Simulation summary

With DFT-PBE, we obtain for PbGe2Se3 in P-3m1 (-0.8% biaxial strain in the (0001) plane) a length of lattice vector a of 4.089 Å, a c-axis length of 10.27 Å, a ρ_calc of 6.581 g/cm3, an average nearest-neighbor distance ⟨dNN⟩ of 2.880 Å, a minimum distance from Se to its nearest neighbors of 2.841 Å and a longest Se bond length in the first coordination shell of 3.068 Å.

Calculations on indium fluoride in R-3c, rhombohedral with DFT-PBEsol yield a calculated bandgap of 4.19 eV. In experiments on InF3 (R-3c), the band gap is 8.2 eV.

Calculations on the tantalum vanadium oxide TaVO5 in Pm, monoclinic with PBEsol+U yield a calculated lowest direct band-gap energy E_dir of 1.469 eV.

With PBE+D3(BJ), we obtain for BiSbSeTe2 in P21/m a minimum distance from Sb to its nearest neighbors of 2.719 Å and a longest Sb bond length in the first coordination shell of 3.236 Å.

Calculations on the manganese tin carbide Mn3SnC in Pm-3m, cubic ((001) biaxial strain, ε∥ = +2%, ε⊥ = 0) with DFT-PBEsol yield a DOS within ~0.2 eV of EF of 0.944 states/eV per atom, a spin polarisation in the vicinity of the Fermi level of -23.83 % and a highest spin moment of any atom of 1.248 Bohr magnetons. Experimentally, unstrained Mn3SnC (cubic antiperovskite, Pm-3m) has an ordered moment of 2.4 μB (powder, for Mn, neutron diffraction).

With r²SCAN+SOC, we obtain for zincblende Si0.5Ge0.5 (remark: doubtful: it includes the strain energy of another functional's geometry) an E − E(P21) of 2.73 meV/atom.

Calculations on ordered Hf0.5Zr0.5N in P4/mmm, tetragonal with PET-OMat-S (machine-learned potential) yield a stiffness matrix element C44 of 101.5 GPa, a Poisson's ratio (Hill) of 0.274, a longitudinal sound velocity vl (polycrystalline) of 6.371 km/s, a polycrystalline shear wave velocity of 3.555 km/s and a θD^el of 516.3 K.

With DFT-PBEsol, we obtain for Ti4AlN3 in P63/mmc a length of lattice vector a of 2.964 Å, a c-axis length of 23.24 Å, a ρ_calc of 4.891 g/cm3, an average nearest-neighbor distance ⟨dNN⟩ of 2.164 Å, a minimum distance from Ti to its nearest neighbors of 2.049 Å and a longest Ti bond length in the first coordination shell of 2.118 Å. In experiments on it, a = 2.988, c = 23.372 Å (Rietveld refinement of neutron and X-ray powder diffraction) and the density is 4.76 g/cm³.

With DFT (r2SCAN), we obtain for B2 CdAg a V/N of 18.8 Å3/atom. In the lab, it shows a volume of 18.46 Å³/atom (diffraction).

Calculations on the magnesium tin oxide MgSnO2 in Pm, monoclinic with PBE+D3(BJ) yield a minimum distance from O to its nearest neighbors of 1.976 Å and a longest O bond length in the first coordination shell of 2.311 Å.

With SevenNet-l3i5 (machine-learned potential), we obtain for ZrTiS3O in Amm2, orthorhombic an E_form of -1.65 eV/atom.

With GW (G0W0@PBEsol), we obtain for cubic gallium arsenide ((001) in-plane biaxial strain of +1.5%) a calculated lowest direct band-gap energy E_dir of 1.038 eV. In experiments on unstrained GaAs (sphalerite, F-43m), the band gap is 1.42 eV (298 K).